First-principles data

BaCuF4 [Cmc21]; PBE+U; theoretical bandgap 1.98 eV
cubic PbZrO3 [Pm-3m]; HSE06; theoretical bandgap 3.48 eV
W2MoSi6 [C222], (010) biaxial strain, ε = +1%; SCAN; theoretical bandgap 0.18 eV
Na2Pb6BiSbO12 [R-3]; WC; theoretical bandgap 1.10 eV
C14 Laves phase TiFe2 [P63/mmc], -4.5% biaxial strain in the (0001) plane; AM05; theoretical bandgap 0.00 eV
stannite-type Cu2FeGeS4; r2SCAN (remark: doubtful: the gap is so narrow that the bands may be crossed or inverted); theoretical bandgap 0.12 eV
AgCuSn [I4mm], at 4 GPa; r2SCAN; theoretical bandgap 0.00 eV
zinc-blende ZnTe; LDA; theoretical bandgap 1.33 eV [measured: band gap 2.39 eV (2 K)]
MnIn2O4 [Fd-3m]; HSE06; theoretical bandgap 2.21 eV
KNbSe2 [P63/mmc], -3% biaxial strain in the (0001) plane; r2SCAN; theoretical bandgap 0.95 eV
ordered Mg0.125Cd0.375Zn0.5O [Cm]; RPBE; theoretical bandgap 0.75 eV
sphalerite (ZnS), (001) biaxial strain, ε = +1.5%; GW (G0W0@PBE); theoretical bandgap 3.02 eV [measured: unstrained ZnS (sphalerite, F-43m): band gap 3.6 eV]
ordered Mg0.25Cd0.25Zn0.5O [Amm2], ε_[010] = +1.6%, uniaxial; LDA; theoretical bandgap 0.64 eV
BaFCl [P4/nmm]; PW91; theoretical bandgap 5.39 eV
W3MoS8 [P-6m2], -3% biaxial strain in the (0001) plane; PBE0@PBE; theoretical bandgap 2.04 eV [measured: Mo0.25W0.75S2 (alloy, P63/mmc): optical gap 1.9 eV (1 layer, reflectance contrast at room temperature)]
Ba3Al2Si2 [Immm], +1% (001) biaxial strain, out-of-plane dimension fixed; PBEsol; theoretical bandgap 0.00 eV
InGa5As3Sb3 [P3m1]; WC; theoretical bandgap 0.00 eV
CaAu2O4 [I41/a]; PW91; theoretical bandgap 1.46 eV
ZrW2N3 [I4/mmm], using the ZrV2N3 cell parameters; r2SCAN+D3(BJ)+SOC; theoretical bandgap 0.00 eV
ordered Hf0.5Zr0.5GeO4 [P422], using the HfZrTi2O8 cell parameters; PBE; theoretical bandgap 3.29 eV
Ge2SbBiO5 [P3m1]; HSE06; theoretical bandgap 0.00 eV
In2GaP3 [Imm2]; PBE; theoretical bandgap 1.04 eV
ordered PbZr0.5Ti0.5O3 [P4mm]; LDA; theoretical bandgap 1.57 eV
MoFeSn [P63/mmc], (0001) biaxial strain, ε = -2%; PBEsol; theoretical bandgap 0.00 eV